Computed values

Calculations on HfZrS2Te2 (space group P-3m1) with r2SCAN-L yield a density of states within about 0.2 eV of the Fermi level of 0.284 states/eV per atom. Calculations on Ta2Ni2Ga (space group Cmmm, orthorhombic) with HSE06 yield a density of states within about 0.2 eV of the Fermi level of 0.455 states/eV per atom. Calculations on dimolybdenum nitride (space group P63/mmc, hexagonal) with r2SCAN yield a density of states within about 0.2 eV of the Fermi level of 0.760 states/eV per atom, a Drude plasma energy (mean over directions) of 5.335 eV, a Drude plasma energy (in the basal plane) of 5.174 eV, a Drude plasma energy (along c) of 5.644 eV, a resistivity times mean free path, ρλ (mean over directions) of 7.305 10⁻¹⁶ Ω m² and a resistivity times mean free path, ρλ (in the basal plane) of 7.886 10⁻¹⁶ Ω m². With GAM, we obtain for TaV2W2Mo (space group Amm2, orthorhombic) a density of states within about 0.2 eV of the Fermi level of 0.956 states/eV per atom. Calculations on AgNiP (space group P4/nmm, tetragonal) (with the lattice vectors of MgNiP) with r2SCAN yield a density of states within about 0.2 eV of the Fermi level of 0.672 states/eV per atom, a Drude plasma energy (mean over directions) of 5.614 eV, a Drude plasma energy (in the basal plane) of 5.988 eV, a Drude plasma energy (along c) of 4.778 eV, a resistivity times mean free path, ρλ (mean over directions) of 8.198 10⁻¹⁶ Ω m² and a resistivity times mean free path, ρλ (in the basal plane) of 7.325 10⁻¹⁶ Ω m². With LAK, we obtain for CdTi5 (space group P-6m2, hexagonal) (under an applied pressure of 10 GPa) a density of states within about 0.2 eV of the Fermi level of 0.671 states/eV per atom. With HSE06, we obtain for LaRu2GeAs (space group I4mm, tetragonal) a density of states within about 0.2 eV of the Fermi level of 0.331 states/eV per atom, a shear modulus (Hill average) of 85.73 GPa, a Young's modulus (Hill average) of 212.2 GPa, an elastic constant C11 of 273.4 GPa, an elastic constant C12 of 98.06 GPa and an elastic constant C13 of 78.61 GPa. Calculations on TaAl2 (space group P6/mmm, hexagonal) with LDA+SOC yield a density of states within about 0.2 eV of the Fermi level of 0.668 states/eV per atom. With HSE06, we obtain for LaHfRh2 (space group P4/mmm, tetragonal) a density of states within about 0.2 eV of the Fermi level of 0.576 states/eV per atom, a mean Fermi velocity of 4.230 10⁵ m/s, a shear modulus (Hill average) of 26.95 GPa, a Young's modulus (Hill average) of 75.58 GPa, an elastic constant C11 of 156.6 GPa and an elastic constant C12 of 114.0 GPa. Calculations on PbGe2Si2 (space group R3m, rhombohedral) (with the lattice vectors of SnGe2Si2) with r2SCAN+rVV10 yield a density of states within about 0.2 eV of the Fermi level of 0.052 states/eV per atom. Calculations on L12 NbRu3 (-2.4% biaxial strain parallel to (111)) with r2SCAN+rVV10 yield a density of states within about 0.2 eV of the Fermi level of 0.999 states/eV per atom, a mean Fermi velocity of 5.258 10⁵ m/s, an energy relative to the unstrained cell of 33.97 meV/atom and a mean in-plane stress, positive in tension of -16.47 GPa. With r2SCAN, we obtain for MgPtPdAl (space group F-43m) a density of states within about 0.2 eV of the Fermi level of 0.361 states/eV per atom, a mean Fermi velocity of 9.184 10⁵ m/s, a Drude plasma energy (mean over directions) of 7.838 eV and a resistivity times mean free path, ρλ (mean over directions) of 8.230 10⁻¹⁶ Ω m². Calculations on cobalt carbodiimide (space group P63/mmc, hexagonal) with HSE06 yield a density of states within about 0.2 eV of the Fermi level of 0.272 states/eV per atom. Calculations on Pb5C4Ge (space group I-4) with PBEsol yield a density of states within about 0.2 eV of the Fermi level of 0.040 states/eV per atom, a shear modulus (Hill average) of 46.07 GPa, a Young's modulus (Hill average) of 115.5 GPa, an elastic constant C11 of 128.8 GPa, an elastic constant C12 of 46.73 GPa and an elastic constant C13 of 57.63 GPa. With LDA, we obtain for TiRh4Al3 (space group P4/mmm, tetragonal) a density of states within about 0.2 eV of the Fermi level of 0.516 states/eV per atom. Calculations on iridium (+1.6% [110] uniaxial strain) with LDA yield a density of states within about 0.2 eV of the Fermi level of 0.936 states/eV per atom, a mean Fermi velocity of 7.749 10⁵ m/s, a Drude plasma energy (mean over directions) of 10.57 eV, a resistivity times mean free path, ρλ (mean over directions) of 3.704 10⁻¹⁶ Ω m², an energy relative to the unstrained cell of 6.412 meV/atom and a uniaxial stress, positive in tension of 9.234 GPa. Measurements on Ir (Fm-3m) find a product of resistivity and mean free path of 3.8 10⁻¹⁶ Ω m² (film, 295 K, by Fuchs' model, Fuchs-Sondheimer fit of resistivity against thickness). With HSE12s, we obtain for Ti2TaBi (space group P4/mmm, tetragonal) a density of states within about 0.2 eV of the Fermi level of 0.680 states/eV per atom, a mean Fermi velocity of 3.818 10⁵ m/s, a shear modulus (Hill average) of 75.44 GPa, a Young's modulus (Hill average) of 192.3 GPa, an elastic constant C11 of 226.9 GPa and an elastic constant C12 of 105.9 GPa. Calculations on Y2Ir3Ga (space group R-3m, rhombohedral) with HISS yield a density of states within about 0.2 eV of the Fermi level of 0.383 states/eV per atom. With AM05, we obtain for cubic Laves phase NbCr2 (-1.6% [001] uniaxial strain) a density of states within about 0.2 eV of the Fermi level of 1.150 states/eV per atom, an energy relative to the unstrained cell of 1.724 meV/atom and a uniaxial stress, positive in tension of -2.430 GPa. With optB88-vdW, we obtain for AgGeSb (space group F-43m, cubic) (with the lattice vectors of AgSnSb) a density of states within about 0.2 eV of the Fermi level of 0.338 states/eV per atom and a mean Fermi velocity of 5.577 10⁵ m/s. With SOGGA11, we obtain for ZrAg5 (space group P-62m, hexagonal) a density of states within about 0.2 eV of the Fermi level of 0.670 states/eV per atom. With r2SCAN+rVV10, we obtain for V2Mn3Si (space group R-3m) (remark: doubtful) a density of states within about 0.2 eV of the Fermi level of 0.735 states/eV per atom, a spin polarisation near the Fermi level of 18.38 % and a largest spin moment on one atom of 2.153 μB. With HSE06, we obtain for PbSi5C2 (space group Amm2, orthorhombic) a density of states within about 0.2 eV of the Fermi level of 0.146 states/eV per atom. With PBEsol, we obtain for InBPAs (space group Pmm2, orthorhombic) a density of states within about 0.2 eV of the Fermi level of 0.094 states/eV per atom, a shear modulus (Hill average) of 42.85 GPa, a Young's modulus (Hill average) of 110.9 GPa, a Poisson's ratio (Hill average) of 0.294, a Vickers hardness (empirical estimate) of 6.471 GPa and a longitudinal speed of sound in a polycrystal of 5.349 km/s. Calculations on Mg2RuAl (space group P63/mmc) with HSE06 yield a density of states within about 0.2 eV of the Fermi level of 0.475 states/eV per atom. Calculations on WPdPt (space group Cmcm, orthorhombic) with HSEsol yield a density of states within about 0.2 eV of the Fermi level of 0.469 states/eV per atom. Calculations on Ir4NiSi2 (space group R-3m) (+1.5% biaxial strain in the (0001) plane) with rMGGAC yield a density of states within about 0.2 eV of the Fermi level of 0.544 states/eV per atom. Calculations on Ta5Rh (space group C2/m, monoclinic) with HISS yield a density of states within about 0.2 eV of the Fermi level of 0.447 states/eV per atom. Calculations on TaIr3 (space group P63/mmc, hexagonal) with optB88-vdW yield a density of states within about 0.2 eV of the Fermi level of 0.393 states/eV per atom. With HISS, we obtain for Zr2VMo2 (space group R-3m) (on the lattice of Ti2VMo2) a density of states within about 0.2 eV of the Fermi level of 0.737 states/eV per atom. With optB86b-vdW, we obtain for Y2PtZn (space group P4/mmm, tetragonal) a density of states within about 0.2 eV of the Fermi level of 0.566 states/eV per atom and a mean Fermi velocity of 5.027 10⁵ m/s. With PBEsol, we obtain for Ti3VC2Si2 (space group P3m1, trigonal) a density of states within about 0.2 eV of the Fermi level of 0.537 states/eV per atom, a shear modulus (Hill average) of 119.2 GPa, a Young's modulus (Hill average) of 295.1 GPa, an elastic constant C11 of 302.9 GPa, an elastic constant C12 of 117.3 GPa and an elastic constant C13 of 126.2 GPa.